DFT results

cubic SrTiO3, under uniaxial strain of -1% in the [001] direction by vdW-DF → me* 0.61 m₀ [measured: SrTiO3 (Pm-3m): electron mass 1.5 mₑ (a cyclotron mass, at a low temperature, by quantum oscillations, on electron-doped single crystals)]
orthorhombic SiSe2 (Ibam) by PBE+D3(BJ) → me* 0.59 m₀
tetragonal SnZnO2 (P4mm) by SCAN → me* 0.53 m₀
monoclinic LiAgF2 (Cm), under uniaxial strain of -1.6% in the [100] direction by GGA-PBEsol (remark: doubtful: the differences between the cells may be largely numerical noise or rounding) → me* 0.76 m₀
rhombohedral ordered Sc0.5In0.5N (R-3m), under uniaxial strain of +1.5% in the [0001] direction by r²SCAN → me* 0.71 m₀
orthorhombic Ta2O5 (Pmm2), under biaxial strain of -3% in the (001) plane by GGA-PBE → me* 0.59 m₀
orthorhombic Pb2Cd3S4Se (Imm2) by GGA-PBEsol → me* 1.18 m₀
monoclinic Na3GaO3 (C2/m) by GGA-PBE → me* 0.36 m₀
orthorhombic La3GeN3O2 (Fmm2) by GGA-PBEsol → me* 0.81 m₀
trigonal WMoSeTe2S (P3m1), under biaxial strain of +0.5% in the (0001) plane by r²SCAN → me* 0.87 m₀
LiAlTe2 (R3m) by PBE+D3(BJ) → me* 0.13 m₀
monoclinic ordered Ge0.5Si0.5O2 (C2/m) by GGA-PBE → me* 0.36 m₀